Simulation summary

HSE06 hybrid DFT gives BaSrNi2Zn2Ge4 in C222 an E_form of -0.4 eV/atom.
HSEsol gives a sheet of FeCl2 (two layers, parallel, Cl over Fe) a magnetization M of 1.3 μ_B/atom.
AM05 predicts that Pd2NiPtSi2 in P21/m (2 + 2 superlattice) has a mean density of states in a window of roughly ±0.4 eV centred on E_F of 0.207 states/eV per atom.
RPA@PBEsol predicts that Fe2CoPt in I4/mmm (remark: doubtful: it includes the strain energy of another functional's geometry) has an E_form of -0.1 eV/atom.
LDA (VWN) predicts that RuPtCuAl3 in Cmmm (1 + 1 superlattice) has a mean density of states in a window of roughly ±0.4 eV centred on E_F of 0.372 states/eV per atom.
PBEsol+DMFT predicts that ZrMnZn3Hg in R3m has a max. long-lived d moment (PM state) of 2.255 μ_B and a highest instantaneous on-site magnetic moment of the d electrons of 2.887 μ_B.
PBEsol+DMFT predicts that K2FeRuO6 in Fm-3m (1:1 superlattice) has a max. long-lived d moment (PM state) of 3.910 μ_B and a highest instantaneous on-site magnetic moment of the d electrons of 4.066 μ_B.
PBEsol+DMFT predicts that Ti2Fe4AlGa in P4/mmm (1:1 superlattice) has a max. long-lived d moment (PM state) of 0.352 μ_B, a highest instantaneous on-site magnetic moment of the d electrons of 1.708 μ_B and a quasiparticle mass renormalization of 1.474.
MACE-MPA-0 (machine-learned potential) predicts that Ti2Co4CuRh in P4/mmm (1 + 1 superlattice) has an elastic modulus C44 of 142.2 GPa, a Poisson's ratio (Voigt–Reuss–Hill average) of 0.294, a speed of sound (longitudinal, polycrystalline) of 6.362 km/s, a v_t (polycrystal) of 3.436 km/s and a Θ_D (elastic) of 495.3 K.
r2SCAN+D3(BJ) gives NbMoSe4 in R3m (2:2 superlattice) an E_form of -0.9 eV/atom.
HLE17 gives ordered ScTe0.5S0.5 in R3m a mean density of states in a window of roughly ±0.4 eV centred on E_F of 0.514 states/eV per atom.
r2SCAN+rVV10 gives a nanosheet of Te2Se (double layer, interlayer rotation 180°, Te at the Se top site) (remark: doubtful) a VBM depth below vacuum of 5.8 eV.
In the lab, BaBiO3 (C2/m) shows a volume of 16.42 Å³/atom (diffraction). GGA-PBEsol gives monoclinic barium bismuthate in C2/m a mean atomic volume of 16 Å³ per atom.
WC predicts that CoRhIn4 in Pmmm (1:1 superlattice) has a calculated band-gap energy of 0.0 eV.
r2SCAN meta-GGA predicts that CrMoP2 in P-3m1 (3:3 superlattice) has a calculated band-gap energy of 0.0 eV.
r2SCAN meta-GGA predicts that VW2Si3C6 in P3m1 has a mean density of states in a window of roughly ±0.4 eV centred on E_F of 0.383 states/eV per atom.
r2SCAN meta-GGA gives Sc3BiSe2 in Immm a ρ_calc of 6.117 g cm⁻³, an average nearest-neighbor distance of 2.758 Å, a length of lattice vector a of 3.987 Å, a lattice parameter b of 5.703 Å, a cell length c of 11.98 Å and an avg. distance from Se to its 6 NNs of 2.793 Å.
HSE06 hybrid DFT predicts that SnPbSb2O4ICl in Cm (2:2 superlattice) (remark: doubtful) has a harmonic mean of the directional hole effective masses of 1.130 mₑ.
r2SCAN meta-GGA predicts that TaVNi6 in Pmm2 (1:1 superlattice) has a mean density of states in a window of roughly ±0.4 eV centred on E_F of 0.724 states/eV per atom.
Measurements on SrO (Fm-3m) find a longitudinal speed of sound of 5.77 km/s (rock salt, polycrystal), a transverse speed of sound of 3.435 km/s (rock salt, single crystal, 298 K, Hill average from single-crystal constants, ultrasonic pulse) and a Debye temperature of 437.8 K (rock salt, 298 K, from elastic constants, Hill average of single-crystal elastic constants, ultrasonic pulse). rigid-ion Morse (force field) gives B1 strontium oxide a speed of sound (longitudinal, polycrystalline) of 5.102 km/s, a v_t (polycrystal) of 2.868 km/s and a Θ_D (elastic) of 369.3 K.
WC predicts that Nb2Te2S in C2/m has a calculated band-gap energy of 0.0 eV.
GGA-PBEsol predicts that Li2RuIrNi2Ga2 in P-4m2 (2 + 2 superlattice) has an E_form of -0.2 eV/atom.
r2SCAN meta-GGA gives NbMoC2 in P63/mmc a ρ_calc of 7.971 g cm⁻³, an average nearest-neighbor distance of 2.223 Å, a length of lattice vector a of 3.003 Å, a cell length c of 11.36 Å and an avg. distance from C to its 6 NNs of 2.241 Å.
When MnCoSi (TiNiSi type, Pnma) is measured, the ordered moment is 3 μB (for Mn, approximate). AM05 predicts that MnCoSi in P63/mmc has a mean density of states in a window of roughly ±0.4 eV centred on E_F of 0.821 states/eV per atom, a spin polarization near the Fermi level of -18.19 % and a largest local magnetic moment (spin contribution) of 2.111 μ_B.